Relaxed structures from a DFT study of Ru on Pb's site in PbS (Fm-3m)

They can include metastable forms and reference structures, such as a clean host or a free molecule. Learned potentials proposed many of the starting structures, and made any amorphous part.

A periodic cell (Pb26RuS27, charge -3, net moment 1 μB), relaxed in HSE06:
54
Lattice="8.9129 0 -8.9129 0 8.9129 -8.9129 8.9129 8.9129 0" pbc="T T T"
Pb 11.826 8.905 -14.865
Pb 8.928 11.872 -14.852
S 11.844 11.88 -14.913
Pb 8.938 6.003 -14.835
S 14.842 14.866 -14.849
S 8.897 8.94 -14.703
S 11.947 8.855 -11.951
S 11.989 14.734 -12.011
Pb 6.015 5.93 -11.876
S 8.949 5.886 -11.913
S 6.009 8.907 -11.895
Pb 8.893 8.944 -11.897
S 8.948 11.85 -11.852
Pb 11.899 11.818 -11.872
S 14.888 11.887 -11.893
Pb 8.962 2.976 -11.784
Pb 14.859 8.909 -11.821
Pb 5.975 11.877 -11.836
Pb 9.025 14.971 -11.76
Pb 11.762 17.677 -11.766
Ru 9.746 17.05 -9.708
S 11.903 5.881 -8.969
S 11.826 11.833 -8.981
Pb 11.759 14.966 -9.026
Pb 5.968 2.965 -8.892
Pb 11.819 2.969 -8.933
S 8.845 3.131 -8.866
Pb 8.888 5.929 -8.883
S 5.977 5.952 -8.902
Pb 14.841 6.009 -8.919
S 2.912 8.937 -8.858
Pb 5.933 8.935 -8.925
Pb 11.898 8.942 -8.895
S 14.701 8.929 -8.907
S 5.886 11.909 -8.918
Pb 8.917 11.896 -8.886
S 8.85 14.951 -8.869
S 8.764 9.044 -8.768
Pb 5.957 0.025 -5.95
S 2.952 5.939 -5.981
Pb 11.889 5.932 -6.009
Pb 5.96 5.966 -5.952
S 8.894 5.961 -5.979
S 11.887 8.895 -6.013
S 5.903 2.982 -5.95
S 5.918 8.918 -5.925
Pb 8.932 8.94 -5.937
Pb 5.963 11.882 -5.925
S 8.869 11.923 -5.91
Pb 11.875 11.874 -5.944
S 2.996 2.932 -3.026
Pb 3.01 5.913 -2.994
S 5.963 5.945 -2.962
S 8.857 8.921 -2.897

A periodic cell (Pb26RuS27, charge -1, net moment 1 μB), relaxed in HSE06:
54
Lattice="8.9129 0 -8.9129 0 8.9129 -8.9129 8.9129 8.9129 0" pbc="T T T"
Pb 8.943 11.844 -14.85
S 11.826 11.895 -14.91
Pb 11.918 14.859 -14.863
S 14.804 14.876 -14.903
Pb 8.94 5.974 -14.848
Pb 11.862 8.909 -14.836
S 8.903 8.912 -14.699
S 11.917 14.746 -12.012
S 8.896 5.847 -11.946
Pb 6.009 5.93 -11.865
S 5.994 8.889 -11.9
Pb 8.887 8.909 -11.926
S 11.959 8.861 -11.925
S 8.884 11.829 -11.905
Pb 11.932 11.837 -11.867
S 14.836 11.861 -11.922
Pb 8.964 2.938 -11.758
Pb 14.861 8.886 -11.826
Pb 5.971 11.865 -11.839
Pb 9 14.837 -11.843
Pb 11.807 17.698 -11.807
Ru 9.819 17.095 -9.469
S 5.906 5.962 -8.973
S 11.834 5.968 -9.003
S 5.883 11.923 -8.956
S 11.803 11.91 -8.982
Pb 11.883 14.874 -8.969
S 8.802 15.026 -8.999
Pb 6.008 2.958 -8.884
Pb 11.879 3.035 -8.888
S 8.86 3.172 -8.923
Pb 8.914 5.933 -8.889
Pb 14.864 6.034 -8.904
Pb 5.972 8.949 -8.909
Pb 11.904 8.941 -8.897
S 14.694 8.946 -8.931
S 2.972 9.063 -8.877
Pb 8.932 11.88 -8.86
S 8.815 9.069 -8.723
S 5.889 2.987 -5.984
S 2.901 5.953 -6.036
S 8.85 5.951 -5.986
Pb 8.916 8.923 -5.957
S 11.858 8.914 -5.976
Pb 14.881 8.919 -5.977
S 8.86 11.909 -5.959
Pb 2.983 2.959 -5.901
Pb 5.968 5.96 -5.935
S 5.907 8.934 -5.944
Pb 5.984 11.876 -5.915
S 2.932 2.922 -3.015
Pb 3.004 5.922 -2.974
S 5.917 5.917 -3.025
S 8.946 8.787 -2.644

A periodic cell (Pb26RuS27, charge -1, net moment 3 μB), relaxed in HSE06:
54
Lattice="8.9129 0 -8.9129 0 8.9129 -8.9129 8.9129 8.9129 0" pbc="T T T"
Pb 11.897 11.91 -17.784
Pb 14.921 14.939 -17.793
Pb 5.989 8.917 -14.879
Pb 8.953 11.815 -14.866
S 11.828 11.9 -14.891
S 14.806 14.864 -14.895
Pb 8.952 5.984 -14.847
Pb 11.868 8.905 -14.829
Pb 11.933 14.863 -14.844
S 8.891 8.907 -14.738
S 11.88 14.783 -11.963
S 8.894 5.867 -11.944
S 5.972 8.888 -11.897
Pb 8.888 8.904 -11.927
S 11.915 8.873 -11.904
S 8.863 11.846 -11.926
S 14.818 11.873 -11.924
Pb 8.939 14.772 -11.903
Pb 8.956 2.949 -11.776
Pb 5.99 5.941 -11.846
Pb 14.86 8.901 -11.827
Pb 11.934 11.844 -11.842
Pb 5.961 11.855 -11.826
Pb 11.794 17.742 -11.8
Ru 9.736 17.244 -9.599
S 5.915 5.941 -8.968
S 11.848 5.949 -8.978
S 5.888 11.911 -8.956
S 11.824 11.916 -8.959
S 8.876 15.035 -8.99
Pb 6.024 2.949 -8.868
S 8.87 3.133 -8.941
Pb 8.936 5.915 -8.886
Pb 2.967 5.966 -8.913
Pb 5.985 8.933 -8.909
Pb 11.926 8.928 -8.887
S 14.736 8.93 -8.919
Pb 8.948 11.881 -8.853
S 2.973 8.992 -8.823
S 8.819 9.047 -8.799
S 5.884 2.985 -5.987
S 2.903 5.941 -5.999
S 8.848 5.931 -5.986
Pb 8.943 8.925 -5.966
S 11.863 8.918 -5.961
S 8.86 11.911 -5.968
Pb 3.004 2.954 -5.891
Pb 5.975 5.963 -5.924
S 5.899 8.927 -5.931
Pb 5.985 11.872 -5.907
S 2.912 2.946 -3.001
S 5.914 5.918 -3.018
Pb 3.005 5.938 -2.938
S 8.863 8.849 -2.861

A periodic cell (Pb26RuS27, charge +3, net moment 3 μB), relaxed in DD-RSH-CAM:
54
Lattice="8.9129 0 -8.9129 0 8.9129 -8.9129 8.9129 8.9129 0" pbc="T T T"
S 8.916 8.912 -15.39
S 11.895 11.879 -14.852
Pb 14.842 11.897 -14.858
Pb 11.896 14.841 -14.851
S 14.892 14.871 -14.91
S 8.889 5.966 -11.858
S 5.952 8.905 -11.882
Pb 8.939 8.921 -11.887
S 11.856 8.912 -11.861
Pb 11.889 11.897 -11.903
S 14.856 11.862 -11.891
Pb 14.861 14.848 -11.886
S 11.835 14.871 -11.854
S 8.896 11.854 -11.85
Pb 8.92 14.896 -11.84
S 8.915 2.412 -8.918
Pb 2.95 5.976 -8.91
S 5.977 5.964 -8.944
Pb 8.931 6.005 -8.902
S 11.845 5.968 -8.903
S 2.444 8.913 -8.917
Pb 5.948 8.921 -8.894
S 8.916 8.914 -8.917
Pb 11.886 8.908 -8.938
S 15.385 8.912 -8.921
Pb 8.904 11.825 -8.927
S 5.982 11.855 -8.936
S 11.85 11.859 -8.894
Pb 14.886 11.853 -8.921
Pb 5.99 14.894 -8.913
S 8.914 15.412 -8.92
Pb 5.951 0 -5.952
Pb 8.914 2.932 -5.99
S 5.991 2.954 -5.984
Pb 0.008 5.976 -5.97
S 8.931 5.969 -5.99
Pb 2.952 8.916 -5.969
S 5.971 8.913 -5.977
S 11.875 8.92 -5.957
S 8.939 11.857 -5.982
Pb 2.975 2.981 -5.944
Pb 5.944 5.93 -5.929
S 2.971 5.963 -5.949
Pb 8.895 8.909 -5.944
Pb 2.969 0.003 -2.968
Pb 5.938 2.987 -2.98
Pb 2.992 5.93 -2.974
S 5.931 5.946 -2.988
Pb 5.967 8.911 -2.952
S 2.935 2.955 -2.93
Pb 8.914 11.852 -2.947
S 8.912 8.913 -2.449
Pb 2.932 2.934 -0.007
Ru 8.914 8.912 -0.006

A periodic cell (Pb26RuS27, charge +2, net moment 2 μB), relaxed in DD-RSH-CAM:
54
Lattice="8.9129 0 -8.9129 0 8.9129 -8.9129 8.9129 8.9129 0" pbc="T T T"
S 8.911 8.911 -15.39
Pb 5.954 8.913 -14.863
S 11.899 11.869 -14.852
S 14.89 14.879 -14.909
Pb 14.848 11.905 -14.848
Pb 11.895 14.84 -14.848
S 8.886 5.974 -11.86
S 5.945 8.906 -11.887
Pb 8.93 8.916 -11.893
S 11.856 8.913 -11.86
Pb 11.895 11.906 -11.898
S 14.856 11.853 -11.888
Pb 14.857 14.839 -11.886
S 11.837 14.88 -11.855
Pb 8.919 2.943 -11.843
S 8.896 11.843 -11.843
Pb 8.929 14.892 -11.833
S 8.916 2.421 -8.915
Pb 5.988 2.944 -8.912
Pb 11.834 2.938 -8.927
S 5.972 5.969 -8.945
Pb 8.923 5.978 -8.907
S 11.841 5.975 -8.902
S 2.442 8.91 -8.922
Pb 5.942 8.915 -8.901
S 8.916 8.916 -8.917
Pb 11.89 8.916 -8.929
S 15.39 8.912 -8.916
S 5.985 11.845 -8.935
Pb 8.913 11.862 -8.92
S 11.854 11.852 -8.893
Pb 5.999 14.891 -8.904
Pb 11.848 14.886 -8.922
S 8.912 15.398 -8.924
S 5.989 2.946 -5.987
Pb 8.907 2.939 -5.999
S 2.972 5.97 -5.953
S 8.931 5.979 -5.997
Pb 2.949 8.914 -5.969
S 5.972 8.913 -5.979
S 11.882 8.918 -5.952
S 8.941 11.846 -5.98
Pb 8.913 14.885 -5.985
Pb 2.975 2.987 -5.944
Pb 5.943 5.923 -5.934
Pb 8.905 8.915 -5.935
Pb 5.937 2.987 -2.983
Pb 2.985 5.923 -2.979
S 5.931 5.958 -2.989
Pb 5.971 8.916 -2.952
Pb 11.879 8.912 -2.968
S 2.934 2.945 -2.931
S 8.918 8.911 -2.455
Ru 8.915 8.911 -0.008

A periodic cell (Pb26RuS27), relaxed in DD-RSH-CAM:
54
Lattice="8.9129 0 -8.9129 0 8.9129 -8.9129 8.9129 8.9129 0" pbc="T T T"
Pb 11.871 11.844 -17.769
S 8.901 8.898 -15.367
Pb 8.978 6.021 -14.855
Pb 6.069 8.921 -14.863
Pb 8.979 11.844 -14.879
S 11.839 11.87 -14.905
S 14.823 14.857 -14.942
Pb 11.943 14.875 -14.806
S 8.851 5.953 -11.916
S 5.881 8.896 -11.947
S 11.779 8.898 -11.904
S 8.854 11.814 -11.913
S 14.794 11.845 -11.949
S 11.802 14.856 -11.919
Pb 6.007 5.966 -11.828
Pb 11.924 5.953 -11.827
Pb 2.975 8.923 -11.767
Pb 8.961 8.937 -11.831
Pb 6.002 11.878 -11.832
Pb 11.929 11.899 -11.83
Pb 8.96 14.908 -11.761
Pb 8.958 2.946 -11.741
S 8.877 2.45 -8.955
S 5.917 5.952 -8.98
S 11.791 5.962 -8.957
S 15.191 8.889 -8.983
S 5.917 11.81 -8.976
S 8.868 15.283 -8.966
Pb 6.092 2.945 -8.877
Pb 2.978 6.021 -8.856
S 2.468 8.898 -8.93
Pb 6.007 8.935 -8.876
S 8.915 8.94 -8.922
Pb 12.017 8.936 -8.877
S 11.791 11.827 -8.949
Pb 6.073 14.907 -8.875
Pb 8.982 6.064 -8.85
Pb 8.985 11.952 -8.848
S 5.918 2.927 -6.028
S 2.917 5.946 -6.001
S 8.873 5.961 -6.04
Pb 2.971 8.925 -5.952
S 5.926 8.898 -6.05
S 11.81 8.911 -6.021
S 8.881 11.828 -6.037
Pb 3.027 2.977 -5.896
Pb 6.008 5.952 -5.911
Pb 6.005 11.899 -5.906
Pb 8.958 8.936 -5.812
S 2.89 2.929 -3
S 5.878 5.938 -3.038
Pb 6.021 8.921 -2.9
S 8.846 8.891 -2.647
Ru 8.897 8.897 -0.023

A periodic cell (Pb26RuS27, charge -1, net moment 3 μB), relaxed in DD-RSH-CAM:
54
Lattice="8.9129 0 -8.9129 0 8.9129 -8.9129 8.9129 8.9129 0" pbc="T T T"
Pb 11.89 11.905 -17.791
Pb 14.924 14.935 -17.801
Pb 8.942 5.992 -14.869
Pb 5.993 8.917 -14.873
Pb 8.945 11.831 -14.873
S 11.833 11.891 -14.886
S 14.815 14.856 -14.883
Pb 11.868 8.901 -14.841
Pb 11.919 14.854 -14.849
S 8.888 8.909 -14.735
S 11.886 14.778 -11.953
Pb 5.981 5.937 -11.854
S 8.904 5.888 -11.926
S 5.964 8.888 -11.893
Pb 8.893 8.899 -11.916
S 11.91 8.862 -11.915
Pb 11.925 11.847 -11.855
S 8.876 11.865 -11.908
S 14.822 11.872 -11.913
Pb 8.933 14.778 -11.897
Pb 8.948 2.95 -11.795
Pb 14.871 8.895 -11.828
Pb 5.963 11.855 -11.833
Pb 11.819 17.746 -11.816
Ru 9.694 17.305 -9.593
S 11.85 5.944 -8.965
S 11.827 11.915 -8.953
S 8.879 15.02 -8.97
Pb 6.02 2.951 -8.874
S 8.874 3.148 -8.927
Pb 2.974 5.941 -8.913
S 5.911 5.935 -8.948
Pb 8.929 5.921 -8.891
Pb 5.982 8.938 -8.909
Pb 11.919 8.924 -8.886
S 14.726 8.926 -8.914
S 5.895 11.913 -8.944
Pb 8.937 11.891 -8.864
S 2.991 8.986 -8.846
S 8.822 9.053 -8.808
S 5.896 2.982 -5.974
S 2.918 5.928 -5.992
S 8.863 5.926 -5.968
Pb 8.94 8.931 -5.965
S 11.853 8.905 -5.967
S 8.866 11.905 -5.96
Pb 2.994 2.951 -5.9
Pb 5.971 5.963 -5.928
S 5.894 8.921 -5.928
Pb 5.976 11.873 -5.907
S 2.928 2.925 -2.994
S 5.93 5.913 -3.002
Pb 2.996 5.925 -2.948
S 8.863 8.882 -2.914

A periodic cell (Pb26RuS27, charge -2, net moment 2 μB), relaxed in DD-RSH-CAM:
54
Lattice="8.9129 0 -8.9129 0 8.9129 -8.9129 8.9129 8.9129 0" pbc="T T T"
Pb 11.847 8.898 -14.856
Pb 8.922 11.871 -14.865
S 11.854 11.879 -14.899
S 14.835 14.865 -14.852
Pb 8.93 5.999 -14.84
S 8.895 8.946 -14.726
S 11.989 14.744 -12.003
Pb 6.011 5.939 -11.872
S 8.948 5.902 -11.902
S 5.979 8.915 -11.885
Pb 8.892 8.928 -11.906
S 11.937 8.87 -11.942
Pb 11.897 11.832 -11.871
S 8.935 11.868 -11.866
S 14.875 11.88 -11.883
Pb 8.945 2.987 -11.802
Pb 14.858 8.901 -11.843
Pb 5.967 11.884 -11.844
Pb 9.009 14.959 -11.783
Pb 11.776 17.711 -11.772
Ru 9.664 17.032 -9.671
S 11.89 5.896 -8.967
S 11.837 11.864 -8.964
Pb 11.795 14.961 -8.991
Pb 5.984 2.963 -8.894
Pb 11.833 2.98 -8.919
S 8.869 3.108 -8.89
S 5.958 5.94 -8.908
Pb 8.896 5.925 -8.892
Pb 14.849 6.002 -8.915
S 2.935 8.947 -8.876
Pb 5.956 8.92 -8.927
Pb 11.909 8.929 -8.893
S 14.718 8.944 -8.9
S 5.893 11.91 -8.908
Pb 8.923 11.882 -8.89
S 8.798 9.017 -8.805
S 8.834 14.888 -8.844
Pb 5.969 0.011 -5.961
S 2.946 5.932 -5.987
S 8.89 5.944 -5.967
Pb 11.89 5.936 -5.997
Pb 8.929 8.925 -5.957
S 11.877 8.91 -5.983
S 5.911 2.995 -5.939
Pb 5.962 5.967 -5.942
S 5.902 8.94 -5.912
Pb 5.964 11.88 -5.933
S 8.88 11.912 -5.923
Pb 11.874 11.88 -5.936
S 2.982 2.929 -3.01
Pb 2.999 5.925 -2.986
S 5.968 5.936 -2.963
S 8.871 8.954 -2.939

A periodic cell (Pb26RuS27, charge +1, net moment 1 μB), relaxed in DD-RSH-CAM:
54
Lattice="8.9129 0 -8.9129 0 8.9129 -8.9129 8.9129 8.9129 0" pbc="T T T"
Pb 11.869 11.856 -17.795
S 8.9 8.893 -15.361
Pb 8.962 5.995 -14.852
Pb 5.993 8.922 -14.859
Pb 8.952 11.857 -14.878
S 11.845 11.861 -14.897
S 14.834 14.86 -14.933
Pb 14.891 11.904 -14.826
Pb 11.931 14.86 -14.817
S 8.865 5.952 -11.907
S 5.918 8.903 -11.912
Pb 8.954 8.938 -11.872
S 11.81 8.903 -11.872
S 8.87 11.817 -11.9
S 14.812 11.843 -11.93
Pb 11.922 11.906 -11.856
S 11.811 14.861 -11.907
Pb 8.948 2.94 -11.779
Pb 5.991 5.953 -11.843
Pb 2.975 8.922 -11.843
Pb 14.914 8.93 -11.836
Pb 5.987 11.893 -11.847
Pb 8.959 14.919 -11.789
S 5.925 5.948 -8.966
S 5.928 11.813 -8.96
S 8.881 2.428 -8.947
Pb 6.053 2.94 -8.885
Pb 2.979 5.995 -8.873
Pb 8.964 6.021 -8.868
S 11.804 5.97 -8.94
S 2.464 8.895 -8.927
Pb 5.97 8.936 -8.882
S 8.928 8.925 -8.906
Pb 11.914 8.934 -8.908
S 15.331 8.899 -8.947
S 11.793 11.836 -8.934
Pb 8.958 11.985 -8.876
Pb 6.044 14.916 -8.875
S 8.886 15.313 -8.945
S 5.934 2.931 -6.012
S 2.931 5.958 -5.985
S 8.889 5.968 -6.03
Pb 2.962 8.917 -5.962
S 5.955 8.902 -6.021
S 11.84 8.913 -5.988
S 8.895 11.832 -6.036
Pb 3.022 2.993 -5.9
Pb 5.993 5.948 -5.906
Pb 8.93 8.934 -5.924
S 2.906 2.932 -2.981
S 5.896 5.944 -3.02
Pb 3.017 5.947 -2.929
S 8.884 8.901 -2.497
Ru 8.9 8.895 -0.018

A periodic cell (Pb26RuS27, charge -4), relaxed in DD-RSH-CAM:
54
Lattice="8.9129 0 -8.9129 0 8.9129 -8.9129 8.9129 8.9129 0" pbc="T T T"
Pb 11.822 8.898 -14.884
S 11.863 11.879 -14.948
Pb 8.934 6.014 -14.835
Pb 8.912 11.885 -14.831
S 14.861 14.842 -14.833
S 8.897 8.952 -14.661
S 11.976 8.848 -11.971
S 12.052 14.698 -12.041
S 8.972 5.833 -11.9
Pb 6.031 5.915 -11.887
S 6.047 8.931 -11.895
Pb 8.903 8.928 -11.863
Pb 11.887 11.816 -11.886
S 14.949 11.894 -11.866
Pb 14.871 8.907 -11.815
S 8.998 11.799 -11.824
Pb 5.992 11.882 -11.849
Pb 11.761 17.667 -11.775
Pb 9.065 15.015 -11.709
Ru 9.787 17.136 -9.841
Pb 11.698 15.011 -9.089
S 11.909 5.826 -8.963
S 11.829 11.8 -9.002
S 5.979 5.943 -8.884
Pb 8.871 5.937 -8.881
Pb 14.838 6.013 -8.929
Pb 5.873 8.938 -8.922
Pb 11.858 8.921 -8.908
S 14.65 8.933 -8.893
S 5.881 11.909 -8.895
Pb 8.891 11.933 -8.879
Pb 14.834 11.883 -8.9
S 8.88 15.14 -8.867
S 8.796 3.143 -8.799
S 2.86 8.887 -8.821
S 8.708 9.111 -8.728
S 2.969 5.929 -5.966
Pb 11.875 5.914 -6.035
Pb 5.952 5.98 -5.955
S 8.918 5.961 -5.982
S 11.899 8.913 -6.049
Pb 11.86 11.878 -5.983
Pb 5.952 0.018 -5.947
S 5.917 3.001 -5.918
S 5.916 8.926 -5.912
Pb 8.923 8.947 -5.895
Pb 5.945 11.873 -5.942
S 8.889 11.932 -5.884
S 3.079 2.926 -3.078
Pb 3.005 5.905 -3.007
S 5.974 5.951 -2.931
S 8.82 8.908 -2.915
Pb 0.086 2.886 -2.827
Pb 2.826 2.862 -0.078

A periodic cell (Pb26RuS27, charge -4, net moment 2 μB), relaxed in DD-RSH-CAM:
54
Lattice="8.9129 0 -8.9129 0 8.9129 -8.9129 8.9129 8.9129 0" pbc="T T T"
Pb 8.914 5.995 -14.852
Pb 11.826 8.897 -14.864
S 11.863 11.867 -14.906
Pb 14.852 11.88 -14.844
S 14.849 14.847 -14.83
S 8.907 8.937 -14.722
S 12.023 14.733 -12.011
Pb 6 5.916 -11.883
S 8.976 5.921 -11.879
S 6.007 8.924 -11.891
Pb 8.904 8.93 -11.89
S 11.928 8.866 -11.931
Pb 11.894 11.832 -11.887
Pb 5.969 11.88 -11.855
S 14.902 11.89 -11.868
Pb 8.944 2.973 -11.803
Pb 14.86 8.891 -11.829
S 8.965 11.874 -11.83
Pb 9.022 14.967 -11.775
Pb 11.794 17.684 -11.8
Ru 9.745 17.126 -9.717
S 11.875 5.91 -8.958
S 11.829 11.854 -8.973
Pb 11.752 14.961 -9.046
Pb 5.953 2.958 -8.898
Pb 11.803 2.968 -8.938
S 8.853 3.098 -8.854
S 5.948 5.942 -8.88
Pb 8.882 5.923 -8.901
Pb 14.835 5.994 -8.926
Pb 5.944 8.918 -8.93
Pb 11.888 8.933 -8.901
S 14.72 8.921 -8.911
S 5.889 11.894 -8.895
Pb 8.899 11.906 -8.898
S 2.933 8.96 -8.839
S 8.793 9.034 -8.799
S 8.829 14.981 -8.84
Pb 5.969 0.008 -5.967
S 2.962 5.935 -5.982
Pb 11.862 5.919 -6.016
Pb 5.939 5.951 -5.955
S 11.893 8.892 -6.009
Pb 11.865 11.881 -5.961
S 5.917 2.971 -5.924
Pb 8.907 2.961 -5.948
S 8.903 5.954 -5.946
S 5.922 8.909 -5.919
Pb 8.932 8.925 -5.95
S 8.887 11.91 -5.892
S 3.009 2.922 -3.011
Pb 2.99 5.918 -3.002
S 6 5.957 -2.94
S 8.837 8.954 -2.927

A periodic cell (Pb26RuS27, charge -3, net moment 1 μB), relaxed in DD-RSH-CAM:
54
Lattice="8.9129 0 -8.9129 0 8.9129 -8.9129 8.9129 8.9129 0" pbc="T T T"
Pb 11.834 8.91 -14.86
Pb 8.926 11.861 -14.861
S 11.848 11.883 -14.908
Pb 8.928 5.998 -14.843
S 14.834 14.856 -14.846
S 8.907 8.935 -14.73
S 11.991 14.742 -12.009
Pb 5.999 5.931 -11.877
S 8.949 5.907 -11.895
S 5.989 8.912 -11.899
Pb 8.898 8.932 -11.899
S 11.925 8.864 -11.928
Pb 11.901 11.833 -11.874
S 8.942 11.867 -11.859
S 14.876 11.89 -11.897
Pb 8.951 2.972 -11.793
Pb 14.859 8.909 -11.829
Pb 5.975 11.881 -11.843
Pb 9.012 14.968 -11.772
Pb 11.781 17.699 -11.786
Ru 9.717 17.074 -9.68
S 11.888 5.899 -8.966
S 11.829 11.854 -8.979
Pb 11.778 14.963 -9.005
Pb 5.98 2.952 -8.889
Pb 11.826 2.967 -8.921
S 8.856 3.103 -8.882
S 5.963 5.944 -8.903
Pb 8.897 5.924 -8.893
Pb 14.847 6.003 -8.913
Pb 5.949 8.926 -8.925
Pb 11.9 8.933 -8.898
S 14.726 8.926 -8.918
S 5.884 11.907 -8.923
Pb 8.92 11.885 -8.889
S 2.928 8.95 -8.841
S 8.792 9.018 -8.796
S 8.836 14.931 -8.85
Pb 5.97 0.018 -5.961
S 2.946 5.94 -5.988
S 8.89 5.95 -5.965
Pb 11.888 5.931 -5.992
S 11.892 8.899 -5.994
S 5.902 2.987 -5.949
Pb 5.96 5.967 -5.947
S 5.918 8.918 -5.926
Pb 8.932 8.93 -5.948
Pb 5.961 11.876 -5.924
S 8.873 11.919 -5.912
Pb 11.881 11.876 -5.94
S 2.986 2.931 -3.018
Pb 2.995 5.925 -2.984
S 5.972 5.947 -2.959
S 8.844 8.941 -2.914

A periodic cell (Pb26RuS27, charge -1, net moment 1 μB), relaxed in DD-RSH-CAM:
54
Lattice="8.9129 0 -8.9129 0 8.9129 -8.9129 8.9129 8.9129 0" pbc="T T T"
Pb 8.936 5.969 -14.855
Pb 8.942 11.844 -14.853
S 11.827 11.896 -14.907
Pb 11.915 14.859 -14.856
S 14.802 14.873 -14.898
Pb 11.866 8.911 -14.848
S 8.904 8.91 -14.711
S 11.907 14.756 -11.997
S 8.895 5.845 -11.946
Pb 6.003 5.929 -11.864
S 5.992 8.889 -11.906
Pb 8.893 8.903 -11.923
S 11.96 8.863 -11.927
S 8.883 11.828 -11.906
Pb 11.933 11.842 -11.866
S 14.837 11.863 -11.923
Pb 8.962 2.933 -11.762
Pb 14.869 8.889 -11.828
Pb 5.971 11.863 -11.841
Pb 8.986 14.824 -11.845
Pb 11.819 17.719 -11.819
Ru 9.778 17.118 -9.439
S 5.901 5.954 -8.972
S 11.83 5.971 -8.997
S 5.886 11.926 -8.956
S 11.809 11.92 -8.979
Pb 11.887 14.875 -8.953
S 8.8 14.99 -8.995
Pb 6.01 2.957 -8.884
Pb 11.881 3.029 -8.888
S 8.863 3.17 -8.924
Pb 8.915 5.938 -8.89
Pb 14.871 6.031 -8.901
Pb 5.969 8.947 -8.909
Pb 11.902 8.941 -8.9
S 14.701 8.945 -8.932
S 2.986 9.066 -8.889
Pb 8.931 11.884 -8.858
S 8.819 9.06 -8.732
S 5.889 2.989 -5.982
S 2.903 5.949 -6.033
S 8.85 5.948 -5.983
S 11.859 8.915 -5.967
Pb 14.884 8.919 -5.981
S 8.862 11.91 -5.957
Pb 2.985 2.96 -5.904
Pb 5.969 5.96 -5.937
S 5.907 8.934 -5.943
Pb 8.916 8.924 -5.948
Pb 5.982 11.878 -5.916
S 2.934 2.922 -3.017
Pb 3.002 5.923 -2.971
S 5.921 5.916 -3.025
S 8.95 8.797 -2.671

A periodic cell (Pb26RuS27, charge -1, net moment 3 μB), relaxed in DD-RSH-CAM:
54
Lattice="8.9129 0 -8.9129 0 8.9129 -8.9129 8.9129 8.9129 0" pbc="T T T"
Pb 11.9 11.899 -17.778
Pb 14.926 14.923 -17.797
Pb 5.996 8.915 -14.889
Pb 8.95 11.818 -14.873
S 11.831 11.9 -14.878
S 14.808 14.861 -14.889
S 8.896 8.903 -14.774
Pb 11.872 8.913 -14.839
Pb 11.927 14.867 -14.835
S 8.891 5.872 -11.938
S 5.954 8.891 -11.902
Pb 8.898 8.9 -11.929
S 11.908 8.882 -11.895
S 8.865 11.849 -11.928
S 14.815 11.873 -11.922
Pb 8.923 14.779 -11.906
S 11.863 14.806 -11.936
Pb 8.95 2.933 -11.786
Pb 5.986 5.937 -11.848
Pb 11.908 5.945 -11.844
Pb 14.875 8.898 -11.835
Pb 5.964 11.858 -11.832
Pb 11.925 11.852 -11.838
Pb 11.817 17.781 -11.817
Ru 9.668 17.293 -9.545
S 5.914 5.933 -8.96
S 11.839 5.962 -8.964
S 5.897 11.905 -8.953
S 8.865 15.006 -8.984
Pb 6.03 2.942 -8.871
S 8.881 3.097 -8.942
Pb 8.939 5.907 -8.89
Pb 2.979 5.97 -8.893
Pb 5.981 8.923 -8.918
Pb 11.926 8.925 -8.892
S 14.757 8.925 -8.922
Pb 8.948 11.88 -8.865
S 11.834 11.934 -8.949
S 2.986 8.993 -8.83
S 8.836 9.022 -8.829
S 5.889 2.982 -5.983
S 2.91 5.942 -5.984
S 8.852 5.926 -5.987
Pb 8.945 8.919 -5.968
S 8.862 11.905 -5.972
Pb 3.004 2.962 -5.894
Pb 0.035 5.981 -5.947
Pb 5.973 5.96 -5.925
S 5.899 8.924 -5.93
S 11.867 8.918 -5.937
Pb 5.984 11.873 -5.91
S 2.918 2.955 -2.995
S 5.907 5.919 -3.014
S 8.856 8.85 -2.893
